First-principles data

wurtzite ZnTe (space group P63mc), +1.5% uniaxial strain along [11-20]
functional: r2SCAN meta-GGA
calculated band gap: 1.77 eV
lab value: ZnTe (P63mc): band gap = 2.3 eV (nanostructure, micro-photoluminescence of single nanowires at room temperature)